Task: estimate the HSE06 hybrid DFT result for Zr<sub>2</sub>FeNiSb<sub>2</sub> (I-42d).
Answer: calculated smallest direct band-gap energy E<sub>g</sub>,dir 1.54 eV, calculated band gap with SOC 0.91 eV and calculated min. direct gap (incl. SOC) 1.53 eV

Task: estimate the HSE06 hybrid DFT result for Rb<sub>2</sub>CeUO<sub>6</sub> (Fm-3m).
Answer: calculated smallest direct band-gap energy E<sub>g</sub>,dir 3.63 eV, calculated band gap with SOC 3.07 eV and calculated min. direct gap (incl. SOC) 3.07 eV

Task: estimate the HSE06 hybrid DFT result for Gd<sub>3</sub>Au<sub>3</sub>Sb<sub>4</sub> (I-43d).
Answer: calculated smallest direct band-gap energy E<sub>g</sub>,dir 1.10 eV and calculated band gap with SOC 0.83 eV

Q: What does HSE06 hybrid DFT give for Na<sub>2</sub>AgP<sub>2</sub>O<sub>7</sub> (C2/c)?
A: The calculated smallest direct band-gap energy E<sub>g</sub>,dir is 2.34 eV.

Task: estimate the HSE06 hybrid DFT result for K<sub>2</sub>Mn<sub>3</sub>Te<sub>4</sub> (Ibam).
Answer: calculated smallest direct band-gap energy E<sub>g</sub>,dir 2.69 eV and calculated band gap with SOC 2.54 eV

Q: What does r2SCAN+rVV10 give for Cs4Ga2Se5 (P-1)?
A: The calculated smallest direct band-gap energy E<sub>g</sub>,dir is 2.69 eV.

Q: What does HSE06 hybrid DFT give for FrUBr<sub>6</sub> (R-3m)?
A: The calculated smallest direct band-gap energy E<sub>g</sub>,dir is 2.77 eV.

As measured, LaCrO3 (Pnma) has a band gap of 3.21 eV (powder).
Task: estimate the HSE06 hybrid DFT result for orthorhombic lanthanum chromite.
Answer: calculated smallest direct band-gap energy E<sub>g</sub>,dir 4.43 eV

Q: What does HSE06 hybrid DFT give for Cs<sub>4</sub>HBrCl<sub>2</sub> (P2/m)?
A: The calculated smallest direct band-gap energy E<sub>g</sub>,dir is 4.38 eV and the calculated band gap with SOC is 4.30 eV.

Task: estimate the HSE06 hybrid DFT result for CuZnGaF<sub>6</sub> (P-31c).
Answer: calculated smallest direct band-gap energy E<sub>g</sub>,dir 2.02 eV, calculated band gap with SOC 1.98 eV and calculated min. direct gap (incl. SOC) 1.98 eV

Q: What does GW (G₀W₀@r2SCAN) give for CaAl4O7 (C2/c)?
A: The calculated smallest direct band-gap energy E<sub>g</sub>,dir is 7.25 eV, the QP renormalization factor Z<sub>VBM</sub> is 0.80 and the Z(CBM) is 0.87.

Q: What does HSE06 hybrid DFT give for CaLaAgS<sub>3</sub> (Cmcm)?
A: The calculated smallest direct band-gap energy E<sub>g</sub>,dir is 2.82 eV and the calculated band gap with SOC is 2.63 eV.

Q: What does HSE06 hybrid DFT give for NbMoS4 (Pm)?
A: The calculated smallest direct band-gap energy E<sub>g</sub>,dir is 0.74 eV.

Q: What does HSE06 hybrid DFT give for Ga<sub>2</sub>SeS<sub>2</sub> (Cc)?
A: The calculated smallest direct band-gap energy E<sub>g</sub>,dir is 2.21 eV and the calculated band gap with SOC is 2.20 eV.

Q: What does HSE06 hybrid DFT give for Ruddlesden-Popper Ca<sub>4</sub>Mn<sub>3</sub>O<sub>10</sub>?
A: The calculated smallest direct band-gap energy E<sub>g</sub>,dir is 2.59 eV.

Q: What does HSE06 hybrid DFT give for Hg2SnF6 (P-1)?
A: The calculated smallest direct band-gap energy E<sub>g</sub>,dir is 3.84 eV, the calculated band gap with SOC is 3.38 eV and the calculated min. direct gap (incl. SOC) is 3.83 eV.

Task: estimate the HSE06 hybrid DFT result for Rb<sub>2</sub>Re<sub>3</sub>Se<sub>6</sub> (C2/c).
Answer: calculated smallest direct band-gap energy E<sub>g</sub>,dir 1.84 eV, calculated band gap with SOC 1.78 eV and calculated min. direct gap (incl. SOC) 1.78 eV

Q: What does HSE06 hybrid DFT give for cubic barium hafnium sulfide?
A: The calculated smallest direct band-gap energy E<sub>g</sub>,dir is 1.87 eV, the calculated band gap with SOC is 1.36 eV and the calculated min. direct gap (incl. SOC) is 1.71 eV.

Task: estimate the HSE06 hybrid DFT result for CsLi<sub>2</sub>OsBr<sub>8</sub> (P-1).
Answer: calculated smallest direct band-gap energy E<sub>g</sub>,dir 1.31 eV

Experiment gives KPb2Br5 (P21/c) an optical gap of 3.46 eV (monoclinic, optical absorption edge) and a band gap of 4.12 eV (monoclinic).
Task: estimate the HSE06 hybrid DFT result for KPb<sub>2</sub>Br<sub>5</sub> (P2<sub>1</sub>/c).
Answer: calculated smallest direct band-gap energy E<sub>g</sub>,dir 4.06 eV, calculated band gap with SOC 3.30 eV and calculated min. direct gap (incl. SOC) 3.37 eV

Task: estimate the HSE06 hybrid DFT result for Ag<sub>3</sub>FeV<sub>2</sub>O<sub>8</sub> (C2/c).
Answer: calculated smallest direct band-gap energy E<sub>g</sub>,dir 2.86 eV

Task: estimate the HSE06 hybrid DFT result for Ca<sub>2</sub>Ge(PO<sub>4</sub>)<sub>2</sub>·2H<sub>2</sub>O (P-1).
Answer: calculated smallest direct band-gap energy E<sub>g</sub>,dir 5.46 eV and calculated band gap with SOC 5.18 eV

Q: What does HSE06 hybrid DFT give for KHgSbS<sub>3</sub> (C2/c)?
A: The calculated smallest direct band-gap energy E<sub>g</sub>,dir is 2.80 eV, the calculated band gap with SOC is 2.55 eV and the calculated min. direct gap (incl. SOC) is 2.79 eV.

Task: estimate the r2SCAN+U result for LiScPuCl6 (P-31c).
Answer: calculated smallest direct band-gap energy E<sub>g</sub>,dir 0.14 eV and calculated band gap with SOC 0.00 eV

Task: estimate the GW (G₀W₀@r2SCAN) result for Cu<sub>2</sub>ZnO<sub>4</sub> (I4<sub>1</sub>/amd).
Answer: calculated smallest direct band-gap energy E<sub>g</sub>,dir 1.90 eV, QP renormalization factor Z<sub>VBM</sub> 0.65, Z(CBM) 0.67, calculated band gap with SOC 1.74 eV and calculated min. direct gap (incl. SOC) 1.90 eV

Task: estimate the HSE06 hybrid DFT result for CsCuUTe<sub>3</sub> (Cmcm).
Answer: calculated smallest direct band-gap energy E<sub>g</sub>,dir 1.77 eV

Q: What does HSE06 hybrid DFT give for Li<sub>4</sub>CoFeO<sub>6</sub> (P1)?
A: The calculated smallest direct band-gap energy E<sub>g</sub>,dir is 2.07 eV.

Task: estimate the HSE06 hybrid DFT result for huntite-type lanthanum scandium borate.
Answer: calculated smallest direct band-gap energy E<sub>g</sub>,dir 6.48 eV and calculated band gap with SOC 6.33 eV

Task: estimate the r2SCAN+U result for Cs2Cu3CoF12 (P1).
Answer: calculated smallest direct band-gap energy E<sub>g</sub>,dir 0.90 eV

Q: What does r2SCAN+rVV10 give for BaSrSeS (R3m)?
A: The calculated smallest direct band-gap energy E<sub>g</sub>,dir is 2.80 eV.

Task: estimate the HSE06 hybrid DFT result for triclinic NaCu2UCl8 (P-1, #2).
Answer: calculated smallest direct band-gap energy E<sub>g</sub>,dir 1.02 eV

Q: What does HSE06 hybrid DFT give for Rb<sub>2</sub>UO<sub>2</sub>F<sub>4</sub> (C2/m)?
A: The calculated smallest direct band-gap energy E<sub>g</sub>,dir is 5.06 eV, the calculated band gap with SOC is 4.67 eV and the calculated min. direct gap (incl. SOC) is 4.72 eV.